First-principles data

BaSrZn2In2 (space group P-3m1, trigonal) by r2SCAN+SOC → volume 29.0 Å³ per atom
HfSnPtSe6 (space group R3, rhombohedral), +2.4% biaxial strain in the (0001) plane by r2SCAN+rVV10 → volume 25.4 Å³ per atom
ordered CdSe0.5Te0.5 (space group P-4m2, tetragonal), -1.5% uniaxial strain along [001] by r2SCAN → energy relative to the unstrained cell 0.548 meV/atom, uniaxial stress, positive in tension -0.338 GPa
Mn2GaSi (space group P4/mmm, tetragonal) by HSE06 (remark: doubtful) → bulk modulus 55 GPa
Sr2PdAg (space group P4/mmm, tetragonal) by TM → volume 27.0 Å³ per atom
ZrSc5Ru2Pt4 (space group I4/mmm) by PBEsol → bulk modulus 158 GPa
trigonal BaSi2 (space group P-3m1, trigonal), +0.75% biaxial strain in the (10-10) plane by PBEsol (remark: without LO-TO splitting) → highest zone-center phonon 414 cm⁻¹; vs experiment: BaSi2 (orthorhombic, Pnma): highest zone-centre phonon = 486 cm⁻¹ (film, Raman microscopy)
MgBeZn2O4 (space group I-42m, tetragonal) by vdW-DF3-opt2 → volume 10.5 Å³ per atom
CaMg5Se6 (space group C2/m, monoclinic), at 4 GPa by r2SCAN → lattice constant a 6.677 Å, lattice constant b 11.57 Å, lattice constant c 6.674 Å, density 4.341 g/cm³, mean distance to the nearest neighbour 2.666 Å, shortest distance from Mg to its first shell of neighbours 2.624 Å
Al2TeSe4 (space group I4/m) by PBEsol+D3(BJ) (remark: doubtful: the k-points may have missed a band edge, or a crossing of bands) → calculated band gap 1.48 eV
Rb2KIrO6 (space group Fm-3m, cubic) by PBEsol → volume 17.2 Å³ per atom
CaO (space group P63/mmc, hexagonal) by LDA → shear modulus (Hill average) 36.66 GPa, Young's modulus (Hill average) 98.34 GPa, energy relative to the rocksalt structure 111.5 meV/atom, Poisson's ratio (Hill average) 0.341; vs experiment: CaO (Fm-3m): Young's modulus = 181 GPa (polycrystal, 273 K); CaO (rock salt, Fm-3m): shear modulus = 81 GPa (298 K, Hill average of single-crystal constants, ultrasonic pulse), Poisson's ratio = 0.212 (298 K, Hill average of single-crystal constants, ultrasonic pulse)